germanium disulphide (GeS2) (P4_2/nmc, #137), isolated sheet, 1 layer
functional: PBEsol+D3
directionally averaged hole effective mass (harmonic mean): 0.675 m_e

delta-GaSe (P63mc)
functional: DFT-LDA
directionally averaged hole effective mass (harmonic mean): 0.207 m_e
experiment: GaSe (P63mc): hole mass = 2.16 m_e (film, 1 layer, in the basal plane, room-temperature ARPES)

GaNaCs2Cl6 (R-3m, #166)
functional: r2SCAN+D3(BJ)
directionally averaged hole effective mass (harmonic mean): 2.071 m_e

Ta2Y3La3O14 (Pm, #6)
functional: r2SCAN meta-GGA
directionally averaged hole effective mass (harmonic mean): 1.992 m_e

V2BiLuO8 (I-4, #82)
functional: rSCAN
directionally averaged hole effective mass (harmonic mean): 1.498 m_e

TiBr2Cl2 (P2, #3)
functional: PBE+D3(BJ)
remark: doubtful
directionally averaged hole effective mass (harmonic mean): 1.555 m_e

AlVC2 (P63mc)
functional: DFT (PBEsol)
directionally averaged hole effective mass (harmonic mean): 1.224 m_e
G_Hill: 60.45 GPa
Hill Young's modulus EH: 161.6 GPa
elastic constant C11: 290.6 GPa
elastic constant C12: 173.6 GPa

ScHO2 (Cmc2_1, #36)
functional: vdW-DF-cx
remark: doubtful
directionally averaged hole effective mass (harmonic mean): 1.152 m_e

SnCs4GeI7Cl5 (P1, #1)
functional: DFT-LDA
remark: doubtful
directionally averaged hole effective mass (harmonic mean): 0.862 m_e

Cd3ZnTe3Se (Amm2)
functional: GLLB-SC
directionally averaged hole effective mass (harmonic mean): 0.215 m_e

Zr4Sr3BaO12 (Im-3m, #229)
functional: DFT (PBE)
remark: doubtful
directionally averaged hole effective mass (harmonic mean): 1.330 m_e

Al3InSb2As2 (Cmm2)
functional: DFT (PBE)
directionally averaged hole effective mass (harmonic mean): 0.136 m_e
G_Hill: 30.02 GPa
Hill Young's modulus EH: 75.76 GPa
highest Γ-point phonon frequency of the simulation cell: 336.4 cm-1
Al3InSb4–Al3InAs4 mixing energy (P-43m endmembers as reference): 30.48 meV/atom

ilmenite cadmium metastannate (R-3, #148)
functional: DFT (PBEsol)
remark: doubtful
directionally averaged hole effective mass (harmonic mean): 2.588 m_e

Ga6AlInN8 (Cm)
functional: DFT (PBEsol)
directionally averaged hole effective mass (harmonic mean): 0.532 m_e
Ga3AlN4–Ga3InN4 mixing energy (Cm endmembers as reference): 5.293 meV/atom

GeSb2Se4 (R3m)
functional: rev-vdW-DF2
remark: doubtful: the gap is so narrow that the bands may be inverted
directionally averaged hole effective mass (harmonic mean): 0.148 m_e

scandium orthoaluminate (ScAlO3) (R3c, #161)
functional: DFT (PBEsol)
directionally averaged hole effective mass (harmonic mean): 1.074 m_e
G_Hill: 103.1 GPa
Hill Young's modulus EH: 262.0 GPa
elastic constant C11: 383.2 GPa
elastic constant C12: 178.5 GPa
experiment: ScAlO3 (perovskite, Pnma): shear modulus = 140 GPa (isotropic aggregate)

Al8AsP3Sb4 (I-4m2, #119)
functional: DFT (PBEsol)
directionally averaged hole effective mass (harmonic mean): 0.223 m_e
G_Hill: 35.05 GPa
Hill Young's modulus EH: 89.30 GPa
highest Γ-point phonon frequency of the simulation cell: 377.6 cm-1
Al2AsSb–Al2PSb mixing energy (P-4m2 endmembers as reference): 1.296 meV/atom
ν_VRH: 0.274

SnGeSi2O8 (P1)
functional: DFT (PBE)
remark: doubtful
directionally averaged hole effective mass (harmonic mean): 1.997 m_e

bismuth tellurium chloride (BiTeCl) (P6_3mc, #186), isolated sheet, 1 layer
functional: r2SCAN+D3(BJ)
remark: doubtful
directionally averaged hole effective mass (harmonic mean): 0.610 m_e

Ca12N4AsP3 (Pm, #6)
functional: mBJ
directionally averaged hole effective mass (harmonic mean): 0.584 m_e

Hf2Cu2RbCsN4 (I-42m, #121)
functional: DFT (PBE)
remark: doubtful: the gap is so narrow that the bands may be inverted
directionally averaged hole effective mass (harmonic mean): 1.567 m_e

Ba4F4ICl3 (I4mm)
functional: DFT (PBEsol)
remark: doubtful
directionally averaged hole effective mass (harmonic mean): 1.474 m_e

Ge2TeSe (Pmc2_1, #26), isolated sheet, 1 layer
functional: GLLB-SC
directionally averaged hole effective mass (harmonic mean): 0.209 m_e

Mg2Sn3Ge3O8 (Pm)
functional: DFT (PBEsol)
directionally averaged hole effective mass (harmonic mean): 3.094 m_e

GaSc2LaO6 (R3, #146)
functional: DFT (PBE)
directionally averaged hole effective mass (harmonic mean): 1.782 m_e

ZrGe2SiO8 (Pm, #6)
functional: TASK
directionally averaged hole effective mass (harmonic mean): 1.612 m_e

SnSSe (C2/m), sheet, 2 layers
functional: PBEsol+D3
directionally averaged hole effective mass (harmonic mean): 0.525 m_e

SnGe2S4O2 (P1, #1)
functional: DFT (PBEsol)
directionally averaged hole effective mass (harmonic mean): 0.954 m_e
SnGe2O6–SnGe2S6 mixing energy (C2 endmembers as reference): 33.64 meV/atom

Sn3S4Se2 (C2/m, #12)
functional: vdW-DF-C09
directionally averaged hole effective mass (harmonic mean): 0.569 m_e

AlGa2PAs2 (P3m1, #156)
functional: revPBE+SOC
directionally averaged hole effective mass (harmonic mean): 0.151 m_e

MgSn3O4 (I4mm), sheet, 2 layers
functional: DFT-LDA
directionally averaged hole effective mass (harmonic mean): 1.413 m_e

PbSrTl2I6 (C2/m, #12)
functional: revPBE
remark: doubtful
directionally averaged hole effective mass (harmonic mean): 1.386 m_e